Simulation summary

compound; space group; system; theory; remark; result; measured
α-cristobalite-like CO2; -; -; DFT-PBEsol; -; "unit-cell parameter a 4.029 Å; cell parameter along the c axis 5.582 Å"; -
MoSe4W; -; Ta_W in a sheet, on 1 of 6 sublattice sites; DFT-PBE; -; "unit-cell parameter a 3.330 Å; b 5.767 Å; vertical height h between the lowest and highest atoms 3.384 Å; average nearest-neighbor distance at the 6-coordinate dopant site 2.585 Å; areal strain based on area per atom 0.506 %"; -
Ge5Si3; #156; -; DFT-PBEsol; -; "unit-cell parameter a 3.944 Å; cell parameter along the c axis 12.93 Å"; -
MoP; P-6m2; -; DFT-PBEsol; -; "unit-cell parameter a 3.206 Å; cell parameter along the c axis 3.170 Å; D_calc 7.471 g/cc; mean nearest-neighbor separation 2.437 Å; shortest interatomic distance 2.437 Å"; a = 3.226 Å (WC-type hexagonal, single crystal, 300 K, single-crystal X-ray diffraction), density = 7.2 g/cm³ (X-ray)
AlCu; #12; -; DFT-PBE; -; "unit-cell parameter a 8.734 Å; b 2.854 Å; cell parameter along the c axis 8.979 Å; D_calc 5.475 g/cc; mean nearest-neighbor separation 2.572 Å; angle between the a and c axes of the conventional cell 101.1 deg"; AlCu (η, C2/m): density = 5.31 g/cm³
Ge3O8Si; #65; Bi_Ge (site 1 of 2), on 1 of 6 sublattice sites; DFT-PBE; -; "unit-cell parameter a 6.355 Å; b 6.465 Å; cell parameter along the c axis 5.885 Å; average nearest-neighbor distance at the 6-coordinate dopant site 2.142 Å; relative change in volume per atom 7.856 %"; -
GeSiV6; #200; -; DFT-PBE; -; unit-cell parameter a 4.732 Å; -
GeSe; -; 2D sheet; DFT-PBE; -; "unit-cell parameter a 3.969 Å; b 4.281 Å; mean nearest-neighbor separation 2.542 Å; vertical height h between the lowest and highest atoms 2.605 Å; average distance between Ge and its 3 nearest neighbours 2.621 Å"; -
Zr2Co2In; P4/mbm; -; DFT-PBEsol; -; "unit-cell parameter a 7.094 Å; cell parameter along the c axis 3.261 Å; D_calc 8.400 g/cc; mean nearest-neighbor separation 2.630 Å; shortest interatomic distance 2.551 Å"; a = 7.205, c = 3.316 Å (powder, X-ray diffraction)
Ni5Te8; #164; Co_Ni (site 3 of 3), on 1 of 10 sublattice sites; DFT-PBE; -; "unit-cell parameter a 7.839 Å; cell parameter along the c axis 5.372 Å; average nearest-neighbor distance at the 8-coordinate dopant site 2.622 Å; relative change in volume per atom 0.407 %"; -
γ-F2Sn; #92; -; DFT-PBEsol; -; "unit-cell parameter a 5.050 Å; cell parameter along the c axis 8.181 Å"; -
MoVSeTe3; P3m1; P substituting for Te (site 1 of 3), 1 in 12; r²SCAN+D3(BJ); -; "unit-cell parameter a 3.502 Å; cell parameter along the c axis 13.39 Å; average nearest-neighbor distance at the 3-coordinate dopant site 2.376 Å; relative change in volume per atom -2.066 %"; -
CdMnTe2; #8; -; DFT-PBEsol; -; "unit-cell parameter a 7.692 Å; b 4.509 Å; cell parameter along the c axis 7.733 Å"; -
Cd6SbSn; #123; Pb_Cd (next to 8 Cd and 2 Sb), dopant: Pb, 16.7%; DFT-r2SCAN; doubtful; "unit-cell parameter a 5.515 Å; cell parameter along the c axis 6.668 Å; relative change in volume per atom 3.924 %"; -
AuCuSn2; #156; Li_Au (site 2 of 3), dopant: Li, 11.1%; DFT-PBE; -; "unit-cell parameter a 4.293 Å; cell parameter along the c axis 16.07 Å; average nearest-neighbor distance at the 8-coordinate dopant site 2.828 Å; relative change in volume per atom -0.631 %"; -
CdGa2O4 spinel; -; -; DFT-r2SCAN; -; unit-cell parameter a 8.614 Å; a = 8.605 Å (spinel)
Fe3Ni5PdPt3; #47; Cu_Ni (site 1 of 3), dopant: Cu, 20%; DFT-PBEsol; -; "unit-cell parameter a 3.672 Å; b 3.737 Å; cell parameter along the c axis 10.85 Å; average nearest-neighbor distance at the 12-coordinate dopant site 2.561 Å; relative change in volume per atom 0.681 %"; -
Bi2Li; #63; -; DFT-PBEsol; -; "unit-cell parameter a 4.556 Å; b 15.26 Å; cell parameter along the c axis 4.611 Å; D_calc 8.804 g/cc; mean nearest-neighbor separation 3.224 Å; shortest interatomic distance 3.174 Å"; -
CsRb; #221; -; DFT-PBE; -; "unit-cell parameter a 5.898 Å; D_calc 1.767 g/cc; mean nearest-neighbor separation 5.108 Å; shortest interatomic distance 5.108 Å"; -
CdO4SnZn; #26; -; DFT-PBE; -; "unit-cell parameter a 3.293 Å; b 5.291 Å; cell parameter along the c axis 10.82 Å"; -
GeO4Si; #82; Ga_Ge, on 1 of 5 sublattice sites; DFT-PBE; -; "unit-cell parameter a 5.049 Å; cell parameter along the c axis 7.606 Å; average nearest-neighbor distance at the 4-coordinate dopant site 1.839 Å; relative change in volume per atom 2.344 %"; -
B2Te5; I4/m; -; DFT-PBE; -; "unit-cell parameter a 7.981 Å; cell parameter along the c axis 6.162 Å; D_calc 5.582 g/cc; mean nearest-neighbor separation 2.399 Å; shortest interatomic distance 2.289 Å"; -
CrN3VW; #156; C_N (next to 3 Cr and 3 W), dopant: C, 8.33%; DFT-r2SCAN; -; "unit-cell parameter a 2.792 Å; cell parameter along the c axis 8.038 Å; average nearest-neighbor distance at the 6-coordinate dopant site 2.102 Å; relative change in volume per atom 0.114 %"; -
CaF2-type CoSi2; -; Bi_Si, on 1 of 16 sublattice sites; DFT (LDA); -; "unit-cell parameter a 5.355 Å; average nearest-neighbor distance at the 4-coordinate dopant site 2.433 Å; relative change in volume per atom 4.697 %"; -
As2In5P3; #119; -; DFT-PBEsol; -; "unit-cell parameter a 4.217 Å; cell parameter along the c axis 29.74 Å"; -
Ir3O8W; #65; -; DFT-PBE; -; "unit-cell parameter a 6.482 Å; b 6.553 Å; cell parameter along the c axis 6.326 Å"; -
rock-salt HfN; Fm-3m; -; DFT-PBE; -; unit-cell parameter a 4.548 Å; a = 4.51 Å (NaCl type, powder, 302 K, X-ray diffraction)
GeSi3TiZr; #5; -; DFT-r2SCAN; -; "unit-cell parameter a 5.002 Å; b 8.589 Å; cell parameter along the c axis 5.064 Å; D_calc 5.189 g/cc; mean nearest-neighbor separation 2.616 Å; average distance between Zr and its 10 nearest neighbours 2.790 Å"; -
Al4Ga3P7; #160; Sn_P (site 4 of 7), dopant: Sn, 14.3%; DFT-r2SCAN; -; "unit-cell parameter a 3.888 Å; cell parameter along the c axis 68.81 Å; average nearest-neighbor distance at the 4-coordinate dopant site 2.647 Å; relative change in volume per atom 4.941 %"; -
C; -; B substituting for C in a sheet, 1 in 32; DFT-PBEsol; -; "unit-cell parameter a 2.472 Å; vertical height h between the lowest and highest atoms 0.000 Å; average nearest-neighbor distance at the 3-coordinate dopant site 1.491 Å; areal strain based on area per atom 1.063 %"; -
I2N2TiZr; #25; -; PBE+D3(BJ); -; "unit-cell parameter a 3.627 Å; b 4.015 Å; cell parameter along the c axis 9.137 Å; D_calc 5.253 g/cc; mean nearest-neighbor separation 2.336 Å; mean spacing of neighbouring layers 9.137 Å"; -
C6Si5Sn; #157; Al_Si (site 2 of 2), on 1 of 15 sublattice sites; DFT-r2SCAN; -; "unit-cell parameter a 5.475 Å; cell parameter along the c axis 5.190 Å; average nearest-neighbor distance at the 4-coordinate dopant site 2.011 Å; relative change in volume per atom 0.874 %"; -